In experiments on Rh2S3 (Pbcn), the volume is 15.54 Å³/atom (diffraction). We ran r2SCAN+rVV10 on Rh2S3 (R-3c) and found that its atomic volume is 16 Å³ per atom.
We ran r²SCAN on LaInGa$_{2}$O$_{6}$ (P2$_{1}$2$_{1}$2$_{1}$) and found that its atomic volume is 12 Å³ per atom.
We ran r²SCAN on GaHf$_{3}$N$_{5}$ (C2/m) and found that its atomic volume is 13 Å³ per atom.
When Ti$_{2}$GeO$_{2}$ (P6$_{3}$/mmc) is calculated with r²SCAN, the atomic volume is 13 Å³ per atom.
We ran r²SCAN on Mg$_{3}$Be$_{4}$ON$_{4}$ (R$\bar{3}$m) and found that its atomic volume is 8 Å³ per atom.
We ran r²SCAN on Zr4V5Mo3 (P-6m2) and found that its atomic volume is 17 Å³ per atom.
When Mn2Ta9S6 (P-62m) is calculated with r2SCAN+rVV10, the atomic volume is 18 Å³ per atom.
When Mg$_{3}$RuO$_{5}$ (Cmcm) is calculated with r²SCAN, the atomic volume is 10 Å³ per atom.
When Ti$_{8}$Co$_{2}$ZnC$_{8}$ (I4/mmm) is calculated with r²SCAN, the atomic volume is 10 Å³ per atom.
When Ca$_{2}$AuRuO$_{6}$ (Imma) is calculated with LAK, the atomic volume is 13 Å³ per atom.
We ran r2SCAN+rVV10 on ScAs$_{3}$Se$_{6}$ (C2/c) and found that its atomic volume is 25 Å³ per atom.
When LaNbF$_{7}$ (P$\bar{1}$) is calculated with r2SCAN+rVV10, the atomic volume is 14 Å³ per atom.
We ran r²SCAN on CaBi$_{2}$TeSe$_{3}$ (R3m) and found that its atomic volume is 31 Å³ per atom.
When stannite-type Cu$_{2}$ZnSiTe$_{4}$ is calculated with r2SCAN+rVV10, the atomic volume is 26 Å³ per atom.
When CoMn2O5 (Imma) is calculated with r2SCAN+U, the atomic volume is 11 Å³ per atom.
We ran r2SCAN+rVV10 on MoSe (C2/m) (no spin) and found that its atomic volume is 21 Å³ per atom.
When Ru2InSb5 (P21) is calculated with r2SCAN+rVV10, the atomic volume is 24 Å³ per atom.
When Ca$_{2}$MoCu (Immm) is calculated with r²SCAN, the atomic volume is 27 Å³ per atom.
We ran r2SCAN+rVV10 on GeMoSe5 (P21/c) and found that its atomic volume is 27 Å³ per atom.
We ran r²SCAN on SrHfPtAu2 (Pmmn) and found that its atomic volume is 23 Å³ per atom.
We ran r²SCAN on InGe2 (P-3) and found that its atomic volume is 25 Å³ per atom.
We ran r2SCAN+U+rVV10 on Bi$_{2}$NiHfO$_{6}$ (P2$_{1}$/m) and found that its atomic volume is 13 Å³ per atom.
We ran r²SCAN on TiTa$_{2}$O$_{6}$(O$_{2}$) (F222) and found that its atomic volume is 12 Å³ per atom.
We ran r²SCAN on LiTaNb$_{2}$N$_{4}$ (Pnnm) and found that its atomic volume is 10 Å³ per atom.